Computed values

| formula | symmetry | case | method | remark | result | expt. |
|---|---|---|---|---|---|---|
| In | I4/mmm | - | PBE | - | electronic DOS in a window of about ±0.2 eV centered on the Fermi energy 0.459 states/eV per atom; average Fermi velocity 14.38 10⁵ m/s; modulus of rigidity (Hill average) 3.50 GPa; E_Hill 10.17 GPa; elastic stiffness c11 41.45 GPa; elastic stiffness c12 30.44 GPa | shear modulus = 3.8 GPa (tetragonal), Young's modulus = 10.6 GPa (tetragonal (tI2), 298 K), C11 = 44.5 GPa (single crystal, 293 K), C12 = 39.5 GPa (single crystal, 293 K) |
| bct Sn | I4/mmm | - | r2SCAN | - | electronic DOS in a window of about ±0.2 eV centered on the Fermi energy 0.520 states/eV per atom; average Fermi velocity 15.93 10⁵ m/s | - |
| tetragonal TaZrC2 | I41/amd, #141 | - | PW91 | - | electronic DOS in a window of about ±0.2 eV centered on the Fermi energy 0.273 states/eV per atom | - |
| trigonal HfTaCN | P3m1, #156 | - | AM05 | - | electronic DOS in a window of about ±0.2 eV centered on the Fermi energy 0.198 states/eV per atom; average Fermi velocity 5.020 10⁵ m/s | - |
| Nb | - | - | PBEsol | - | electronic DOS in a window of about ±0.2 eV centered on the Fermi energy 1.495 states/eV per atom; average Fermi velocity 5.695 10⁵ m/s; intraband plasma frequency ω_p (isotropic average) 9.374 eV; (ρλ)_avg over directions 3.861 10⁻¹⁶ Ω m² | plasma energy = 7.21 eV (from infrared Drude fit, optical), product of resistivity and mean free path = 3.7 10⁻¹⁶ Ω m² (the empirical constant of Goodman and Kuhn) |
| L12 Pt3Sn | Pm-3m | at 3 GPa | optB88-vdW | - | electronic DOS in a window of about ±0.2 eV centered on the Fermi energy 0.323 states/eV per atom; average Fermi velocity 2.953 10⁵ m/s | - |
| hexagonal close-packed Ti | - | at 6 GPa | RPBE | - | electronic DOS in a window of about ±0.2 eV centered on the Fermi energy 1.056 states/eV per atom; average Fermi velocity 2.622 10⁵ m/s; intraband plasma frequency ω_p (isotropic average) 3.900 eV; basal-plane Drude plasma energy ħω_p 3.850 eV; ħω_p,c 3.997 eV; (ρλ)_avg over directions 11.44 10⁻¹⁶ Ω m² | Ti (P63/mmc) at ambient pressure: plasma energy = 2.52 eV (Drude fit by eye to infrared optical constants) |
| tetragonal B3N2Sb | I-4m2, #119 | - | PBEsol | - | electronic DOS in a window of about ±0.2 eV centered on the Fermi energy 0.207 states/eV per atom | - |
| cubic WSi | Pm-3m, #221 | - | PBE | - | electronic DOS in a window of about ±0.2 eV centered on the Fermi energy 1.084 states/eV per atom; average Fermi velocity 4.742 10⁵ m/s; intraband plasma frequency ω_p (isotropic average) 8.129 eV; (ρλ)_avg over directions 4.414 10⁻¹⁶ Ω m² | - |
| tetragonal Ag2InAu | P4/mmm, #123 | - | r2SCAN | - | electronic DOS in a window of about ±0.2 eV centered on the Fermi energy 0.273 states/eV per atom; average Fermi velocity 12.40 10⁵ m/s; intraband plasma frequency ω_p (isotropic average) 8.487 eV; basal-plane Drude plasma energy ħω_p 8.727 eV; ħω_p,c 7.986 eV; (ρλ)_avg over directions 9.444 10⁻¹⁶ Ω m² | - |
| hcp Cd | P63/mmc | at 2 GPa | MS2 | - | electronic DOS in a window of about ±0.2 eV centered on the Fermi energy 0.217 states/eV per atom; average Fermi velocity 14.20 10⁵ m/s | - |
| hexagonal MgB2 | - | uniaxial strain ∥ [0001]: +1.6%, transverse dimensions constant | vdW-DF-cx | - | electronic DOS in a window of about ±0.2 eV centered on the Fermi energy 0.239 states/eV per atom; average Fermi velocity 8.222 10⁵ m/s; elastic strain energy 2.369 meV/atom; uniaxial tensile stress (negative in compression) 4.343 GPa | - |
| cubic AgAl3 | Pm-3m, #221 | - | LDA | - | electronic DOS in a window of about ±0.2 eV centered on the Fermi energy 0.337 states/eV per atom | - |
| cubic YSe | Fm-3m, #225 | lattice fixed to that of YS | r2SCAN | - | electronic DOS in a window of about ±0.2 eV centered on the Fermi energy 0.417 states/eV per atom; average Fermi velocity 9.811 10⁵ m/s | - |
| L12 LuAl3 | - | - | PBE | - | electronic DOS in a window of about ±0.2 eV centered on the Fermi energy 0.324 states/eV per atom; average Fermi velocity 7.403 10⁵ m/s | - |
| tetragonal ordered Hf0.5Ti0.5Si | P4/mmm, #123 | - | RPBE | - | electronic DOS in a window of about ±0.2 eV centered on the Fermi energy 0.267 states/eV per atom; average Fermi velocity 3.327 10⁵ m/s | - |
| hexagonal LiPd | P-6m2, #187 | - | r2SCAN | - | electronic DOS in a window of about ±0.2 eV centered on the Fermi energy 0.287 states/eV per atom; average Fermi velocity 8.026 10⁵ m/s | - |
| Os | P63/mmc | -0.8% biaxial strain in the (0001) plane | r2SCAN | - | electronic DOS in a window of about ±0.2 eV centered on the Fermi energy 0.565 states/eV per atom; average Fermi velocity 8.337 10⁵ m/s; elastic strain energy 5.193 meV/atom; mean biaxial stress (tension positive) -7.736 GPa | - |
| B2 PdIn | - | - | PBE | - | electronic DOS in a window of about ±0.2 eV centered on the Fermi energy 0.341 states/eV per atom; average Fermi velocity 10.48 10⁵ m/s | - |
| B2 MgAg | Pm-3m, #221 | - | optB88-vdW | - | electronic DOS in a window of about ±0.2 eV centered on the Fermi energy 0.289 states/eV per atom; average Fermi velocity 12.90 10⁵ m/s; modulus of rigidity (Hill average) 28.30 GPa; E_Hill 74.53 GPa; elastic stiffness c11 84.43 GPa; elastic stiffness c12 59.54 GPa | C11 = 83.8 GPa (single crystal, 300 K, ultrasonic pulse-echo), C12 = 56 GPa (B2, single crystal, 298 K) |
| rock salt LaS | Fm-3m, #225 | - | rev-vdW-DF2 | - | electronic DOS in a window of about ±0.2 eV centered on the Fermi energy 0.581 states/eV per atom; average Fermi velocity 6.826 10⁵ m/s; intraband plasma frequency ω_p (isotropic average) 5.728 eV; (ρλ)_avg over directions 11.12 10⁻¹⁶ Ω m² | - |
| AlB2-type ZrB2 | P6/mmm, #191 | -1% biaxial strain parallel to (10-10) | PBEsol | - | electronic DOS in a window of about ±0.2 eV centered on the Fermi energy 0.102 states/eV per atom; intraband plasma frequency ω_p (isotropic average) 4.483 eV; (ρλ)_avg over directions 22.65 10⁻¹⁶ Ω m²; elastic strain energy 3.944 meV/atom; mean biaxial stress (tension positive) -6.423 GPa | - |
| CrB-type NbB | - | - | revPBE | - | electronic DOS in a window of about ±0.2 eV centered on the Fermi energy 0.234 states/eV per atom; average Fermi velocity 5.975 10⁵ m/s | - |
| tetragonal VSb2 | I4/mcm, #140 | lattice fixed to that of TiSb2 | PW91 | - | electronic DOS in a window of about ±0.2 eV centered on the Fermi energy 0.938 states/eV per atom; largest on-site spin moment 0.002 Bohr magnetons | - |
| gamma-TiCu | P4/nmm, #129 | - | revPBE | - | electronic DOS in a window of about ±0.2 eV centered on the Fermi energy 0.601 states/eV per atom; average Fermi velocity 3.916 10⁵ m/s | - |
| gray antimony (Sb) | - | -1% biaxial strain parallel to (0001) | PBE | doubtful | electronic DOS in a window of about ±0.2 eV centered on the Fermi energy 0.075 states/eV per atom | - |
| hexagonal BaAu5 | P6/mmm, #191 | - | PBEsol | - | electronic DOS in a window of about ±0.2 eV centered on the Fermi energy 0.426 states/eV per atom; intraband plasma frequency ω_p (isotropic average) 5.196 eV; basal-plane Drude plasma energy ħω_p 4.046 eV; ħω_p,c 6.946 eV; (ρλ)_avg over directions 14.36 10⁻¹⁶ Ω m²; ρλ perpendicular to the c-axis 19.48 10⁻¹⁶ Ω m² | - |
| tetragonal HfRuPtSi2 | I-4m2, #119 | - | PBE | - | electronic DOS in a window of about ±0.2 eV centered on the Fermi energy 0.369 states/eV per atom | - |
| 2H-Ag | - | - | LDA (VWN) | - | electronic DOS in a window of about ±0.2 eV centered on the Fermi energy 0.278 states/eV per atom; average Fermi velocity 12.93 10⁵ m/s; intraband plasma frequency ω_p (isotropic average) 9.109 eV; basal-plane Drude plasma energy ħω_p 9.125 eV; ħω_p,c 9.077 eV; (ρλ)_avg over directions 8.211 10⁻¹⁶ Ω m² | Ag (Fm-3m): plasma energy = 9.1 eV (300 K, infrared Drude fit), plasma energy = 9.2 eV (Drude plasma energy), plasma energy = 9.1 eV (Drude model parameter) |
| WC-type MoP | - | at 16 GPa | r2SCAN | - | electronic DOS in a window of about ±0.2 eV centered on the Fermi energy 0.327 states/eV per atom; average Fermi velocity 7.105 10⁵ m/s; intraband plasma frequency ω_p (isotropic average) 5.864 eV; basal-plane Drude plasma energy ħω_p 5.528 eV; ħω_p,c 6.485 eV; (ρλ)_avg over directions 10.98 10⁻¹⁶ Ω m² | - |
| NiAs-type SnCu | - | +2% strain applied along the [0001] axis | PBE | - | electronic DOS in a window of about ±0.2 eV centered on the Fermi energy 0.333 states/eV per atom; average Fermi velocity 11.46 10⁵ m/s | - |
| tetragonal LaRu2Ge2 | I4/mmm, #139 | - | r2SCAN | - | electronic DOS in a window of about ±0.2 eV centered on the Fermi energy 0.408 states/eV per atom; intraband plasma frequency ω_p (isotropic average) 4.014 eV; basal-plane Drude plasma energy ħω_p 3.201 eV; ħω_p,c 5.277 eV; (ρλ)_avg over directions 17.44 10⁻¹⁶ Ω m²; ρλ perpendicular to the c-axis 26.31 10⁻¹⁶ Ω m² | - |